Calculations on Li4RuIrO6 (C2) ((010)-plane biaxial strain: +2.4%, cell clamped out of plane) with PBE yield a largest local spin magnetic moment μ_spin of 1.653 μ_B, a total energy per atom referenced to zero strain of 5.853 meV atom⁻¹ and an average in-plane normal stress (+ tensile, − compressive) of 4.499 GPa. With PBEsol, we obtain for Ti2NbVO8 (Pmmm) (ε_biax = -2% in the (100) plane) a DOS near EF (about ±0.4 eV) of 0.432 states/eV per atom, a spin polarization ratio near the Fermi energy of 63.52 %, a largest local spin magnetic moment μ_spin of 1.264 μ_B, a total energy per atom referenced to zero strain of 10.75 meV atom⁻¹ and an average in-plane normal stress (+ tensile, − compressive) of -7.704 GPa. With PBEsol, we obtain for Co7Cu (C2/m) (-1% uniaxial deformation along [001]) a longest Cu bond length in the first coordination shell of 2.484 Å and an average Poisson strain of 0.399 %. With PBE+D3(BJ), we obtain for ordered Hf0.5Zr0.5SiO4 (Amm2) (at 6 gigapascals) a volume of 10.1 Å3/atom. With rigid-ion Morse (force field), we obtain for ScAlO3 (C2/m) (-1.6% biaxial strain in the (001) plane) a volume of 10.7 Å3/atom. Measurements on unstrained ScAlO3 (Pnma) find a volume of 9.30 Å³/atom (293 K, diffraction). With PBE, we obtain for PtCo3Si4 (Pm) a volume of 12.6 Å3/atom. With r2SCAN+D3(BJ), we obtain for WMo2ReS8 (Pmm2) (+1% uniaxial strain along [100]) an a-axis lattice constant of 3.196 Å, a unit-cell parameter b of 12.27 Å, a length of lattice vector c of 5.491 Å, a D_calc of 6.310 g/cm^3, an average distance from each atom to its closest neighbor of 2.391 Å and a minimum distance from Re to its nearest neighbors of 2.360 Å. With LDA, we obtain for MoRh5 (Cm) an average distance from the Rh site to its 12 nearest neighbors of 2.677 Å.